DFT results

- ordered W0.75Mo0.25O3 in Pmm2, +0.75% biaxial strain parallel to (100): MACE-MPA-0 (machine-learned potential) atomic volume 14.6 Å3/atom
- HgSe2Te2Zn3 in Pmm2: DFT-PBEsol atomic volume 26.7 Å3/atom
- carbon dioxide in Fd-3m: DFT (LDA) lowest ω_opt(Γ) (< 0 if imaginary) -406.8 1/cm, average ε_∞ 2.863, n_∞ (orientational average) 1.692, birefringence Δn (n_e − n_o) 0.000; vs expt.: CO2 (cubic): refractive index = 1.4 (at 589 nm, solid CO2)
- ordered NiGe0.125Si0.875 in Cm: WC DOS within ~0.4 eV of E_F 0.280 states/eV per atom
- tantalum monoarsenide in I4_1md: DFT-PBEsol (remark: without LO-TO splitting) highest-frequency Γ mode without LO–TO splitting 258 1/cm; vs expt.: highest zone-centre phonon = 260.9 cm⁻¹ (non-centrosymmetric body-centred tetragonal, single crystal, 300 K, polarized Raman scattering)
- Ag9AuIn2 in Cmmm, P = 12 GPa: DFT-r2SCAN lattice parameter along the a axis 5.664 Å, unit-cell edge length b 17.13 Å, c-axis length 4.071 Å, mass density 11.75 g/cm3, mean nearest-neighbour distance 2.825 Å, shortest center-to-vertex distance in the In coordination polyhedron 2.831 Å
- AlGa4InN6 in Cm, -1% strain applied along the [100] axis: GFN1-xTB (tight binding) atomic volume 13.4 Å3/atom
- α-trisilicon tetranitride, +1% biaxial strain parallel to (0001): GFN1-xTB (tight binding) calculated VBM–CBM gap 4.60 eV; vs expt.: unstrained Si3N4 (P31c): optical gap = 5.6 eV (powder, diffuse reflectance edge)
- Zr2CN in C2/m: DFT (LDA) calculated VBM–CBM gap 0.00 eV
- ordered WS1.75Se0.25 in Cm: DFT-PBE calculated direct band gap 1.433 eV
- CdO6Sn2Zn in R3: MACE-MPA-0 (machine-learned potential) bulk modulus 129 GPa
- dilithium cuprate in Immm: DFT-r2SCAN atomic volume 9.7 Å3/atom; vs expt.: volume = 9.62 Å³/atom (diffraction)
- AsGa4PSb2 in P1, P1 configuration, 58% heteroatomic pairs: DFT-r2SCAN (remark: doubtful: it includes the strain energy of another functional's geometry) ΔE relative to the Cm ordered structure (46% unlike pairs) -14.99 meV atom⁻¹
- zirconium diphosphide in Pnma, +3% strain applied along the [010] axis: DFT-PBE largest Zr–ligand distance in the first coordination shell 2.810 Å, ⟨ε_⊥⟩ -0.644 %
- Ge5Na in P-42_1m: PET-OMat-S (machine-learned potential) bulk modulus 46 GPa
- Mo4Si10V in I4/mmm, +1.6% strain applied along the [001] axis: SCAN atomic volume 13.3 Å3/atom
- BIn5N6 in P3m1: SevenNet-0 (machine-learned potential) (remark: without LO-TO splitting) highest-frequency Γ mode without LO–TO splitting 1143 1/cm
- AlGa5N6 in R3: DFT-PBEsol (remark: without LO-TO splitting) highest-frequency Γ mode without LO–TO splitting 686 1/cm
- HfMoSe3Te in P3m1: rev-vdW-DF2 DOS within ~0.2 eV of E_F 0.371 states/eV per atom
- In5GaN6 in P31m: DFT-r2SCAN Voigt–Reuss–Hill shear modulus 63.43 GPa, VRH Young's modulus 166.5 GPa, stiffness matrix element C11 240.0 GPa, stiffness matrix element C12 113.6 GPa, stiffness matrix element C13 93.79 GPa
- ordered GaP0.6As0.4 in R3m: PET-OMat-S (machine-learned potential) formation energy from the elements -0.37 eV atom⁻¹
- S4SnW in P-6m2, in the WSnSe4 lattice: vdW-DF-cx calculated VBM–CBM gap 0.00 eV
- Ge2SbScTe5 in P3m1, +2% biaxial strain parallel to (0001): PBE+rVV10L calculated direct band gap 0.387 eV
- Cu6Se5Te in P3m1: PW91 (remark: doubtful: it includes the strain energy of another functional's geometry) formation energy from the elements -0.13 eV atom⁻¹